{"formula": "calcite-type InBO3", "sg": "R-3c", "xc": "r2SCAN, Reuss's bound at 300 K", "r2SCAN Reuss-averaged bulk modulus at 300 K [GPa]": 161.1, "lab value": "bulk modulus = 158 GPa (synchrotron powder XRD in a diamond anvil cell at room temperature)"}